DFT results

C8H16Cl2S2Se (space group C2/c); r²SCAN+rVV10; G: 7.0 GPa; Young's modulus E: 17.9 GPa; Poisson's ratio σ: 0.28; ρ_calc: 1.83 g/cc; bulk modulus under hydrostatic loading: 13.7 GPa; universal anisotropy factor AU: 0.71
Hf3Cu4Sn4 (space group I-42m, tetragonal); DFT (r2SCAN); G: 59.0 GPa; Young's modulus E: 149 GPa; Poisson's ratio σ: 0.26; ρ_calc: 9.18 g/cc; bulk modulus under hydrostatic loading: 104 GPa; universal anisotropy factor AU: 0.01
TbFe2B2 (space group I4/mmm, tetragonal); DFT (r2SCAN); G: 67.2 GPa; Young's modulus E: 173 GPa; Poisson's ratio σ: 0.29; ρ_calc: 8.03 g/cc; bulk modulus under hydrostatic loading: 135 GPa; universal anisotropy factor AU: 5.2
sodium trihydrogen selenite (NaH3Se2O6) (space group P21/c, monoclinic); DFT (r2SCAN); G: 11.0 GPa; Young's modulus E: 28.0 GPa; Poisson's ratio σ: 0.27; ρ_calc: 3.25 g/cc; bulk modulus under hydrostatic loading: 19.9 GPa; universal anisotropy factor AU: 3.9; vs experiment: density 3.2 g/cm³ (298 K, directly measured density)
Ho3AlC (space group Pm-3m); DFT (r2SCAN); G: 72.2 GPa; Young's modulus E: 170 GPa; Poisson's ratio σ: 0.18; ρ_calc: 7.82 g/cc; bulk modulus under hydrostatic loading: 87.3 GPa; universal anisotropy factor AU: 0.04
La2PtAgGe4 (space group Amm2, orthorhombic); DFT (r2SCAN); G: 38.7 GPa; Young's modulus E: 102 GPa; Poisson's ratio σ: 0.32; ρ_calc: 8.31 g/cc; bulk modulus under hydrostatic loading: 91.0 GPa; universal anisotropy factor AU: 0.08
LaAg7Al5 (space group Imm2); DFT (r2SCAN); G: 39.3 GPa; Young's modulus E: 104 GPa; Poisson's ratio σ: 0.32; ρ_calc: 7.32 g/cc; bulk modulus under hydrostatic loading: 96.2 GPa; universal anisotropy factor AU: 0.51
Nd2NiO4 (space group Cmce, orthorhombic); r²SCAN+U; G: 74.5 GPa; Young's modulus E: 193 GPa; Poisson's ratio σ: 0.29; ρ_calc: 7.44 g/cc; bulk modulus under hydrostatic loading: 153 GPa; universal anisotropy factor AU: 0.32
SrMg2Pd2Sn2 (space group R-3m, rhombohedral); DFT (r2SCAN); G: 25.7 GPa; Young's modulus E: 67.5 GPa; Poisson's ratio σ: 0.31; ρ_calc: 6.08 g/cc; bulk modulus under hydrostatic loading: 57.4 GPa; universal anisotropy factor AU: 3.5
Sc5MgZr4 (space group P4/mmm); DFT (r2SCAN); G: 32.9 GPa; Young's modulus E: 84.3 GPa; Poisson's ratio σ: 0.28; ρ_calc: 4.28 g/cc; bulk modulus under hydrostatic loading: 64.0 GPa; universal anisotropy factor AU: 0.89
Sr2Pd2Ga3 (space group C2/m, monoclinic); DFT (r2SCAN); G: 29.5 GPa; Young's modulus E: 76.9 GPa; Poisson's ratio σ: 0.30; ρ_calc: 6.42 g/cc; bulk modulus under hydrostatic loading: 63.6 GPa; universal anisotropy factor AU: 1.4
Y4MgS2 (space group Cmcm, orthorhombic); r²SCAN+rVV10; G: 35.3 GPa; Young's modulus E: 89.9 GPa; Poisson's ratio σ: 0.27; ρ_calc: 4.16 g/cc; bulk modulus under hydrostatic loading: 66.4 GPa; universal anisotropy factor AU: 0.95
potassium hexanitroruthenate(II) (K4Ru(NO2)6) (space group R-3, rhombohedral); DFT (r2SCAN); G: 11.8 GPa; Young's modulus E: 29.5 GPa; Poisson's ratio σ: 0.25; ρ_calc: 2.51 g/cc; bulk modulus under hydrostatic loading: 19.9 GPa; universal anisotropy factor AU: 0.24
C16H8Cl2Cu2N4O2 (space group P-1, triclinic); r²SCAN+rVV10; G: 8.0 GPa; Young's modulus E: 21.4 GPa; Poisson's ratio σ: 0.34; ρ_calc: 2.32 g/cc; bulk modulus under hydrostatic loading: 20.2 GPa; universal anisotropy factor AU: 5.0
Ag3NbSe2S2 (space group Cmm2, orthorhombic); r²SCAN+rVV10; G: 10.9 GPa; Young's modulus E: 28.8 GPa; Poisson's ratio σ: 0.31; ρ_calc: 4.79 g/cc; bulk modulus under hydrostatic loading: 25.8 GPa; universal anisotropy factor AU: 2.1
NaCaGeO3(OH) (space group P21, monoclinic); DFT (r2SCAN); G: 41.2 GPa; Young's modulus E: 106 GPa; Poisson's ratio σ: 0.28; ρ_calc: 3.36 g/cc; bulk modulus under hydrostatic loading: 81.3 GPa; universal anisotropy factor AU: 0.17
CeCoIn5 (space group P4/mmm, tetragonal); DFT (r2SCAN); G: 40.7 GPa; Young's modulus E: 101 GPa; Poisson's ratio σ: 0.24; ρ_calc: 7.98 g/cc; bulk modulus under hydrostatic loading: 65.2 GPa; universal anisotropy factor AU: 0.05; vs experiment: bulk modulus 78.2 GPa (tetragonal HoCoGa5 type, powder, 295 K, high-pressure x-ray diffraction)
SrNiOS (space group P4/nmm, tetragonal); DFT (r2SCAN); G: 27.2 GPa; Young's modulus E: 73.2 GPa; Poisson's ratio σ: 0.34; ρ_calc: 4.69 g/cc; bulk modulus under hydrostatic loading: 73.8 GPa; universal anisotropy factor AU: 9.8
HfNi12Al3 (space group P4/mmm, tetragonal); DFT (r2SCAN); G: 99.9 GPa; Young's modulus E: 257 GPa; Poisson's ratio σ: 0.29; ρ_calc: 8.80 g/cc; bulk modulus under hydrostatic loading: 201 GPa; universal anisotropy factor AU: 0.93
C6H2KN3O7 (space group P21/m); r²SCAN+rVV10; G: 6.6 GPa; Young's modulus E: 18.1 GPa; Poisson's ratio σ: 0.37; ρ_calc: 2.11 g/cc; bulk modulus under hydrostatic loading: 19.7 GPa; universal anisotropy factor AU: 13
Y3Si2O6Cl5 (space group C2/m, monoclinic); DFT (r2SCAN); G: 30.1 GPa; Young's modulus E: 77.2 GPa; Poisson's ratio σ: 0.28; ρ_calc: 3.19 g/cc; bulk modulus under hydrostatic loading: 57.9 GPa; universal anisotropy factor AU: 1.3
MgMn3C (space group P4mm, tetragonal); DFT (r2SCAN); G: 73.3 GPa; Young's modulus E: 175 GPa; Poisson's ratio σ: 0.19; ρ_calc: 4.99 g/cc; bulk modulus under hydrostatic loading: 93.9 GPa; universal anisotropy factor AU: 0.02
Y3ScAl4 (space group P4/mmm); DFT (r2SCAN); G: 41.4 GPa; Young's modulus E: 104 GPa; Poisson's ratio σ: 0.25; ρ_calc: 3.90 g/cc; bulk modulus under hydrostatic loading: 69.1 GPa; universal anisotropy factor AU: 3.3
Ca2Mn2O5 (space group Pbam); r²SCAN+U; G: 72.8 GPa; Young's modulus E: 182 GPa; Poisson's ratio σ: 0.25; ρ_calc: 4.35 g/cc; bulk modulus under hydrostatic loading: 119 GPa; universal anisotropy factor AU: 0.92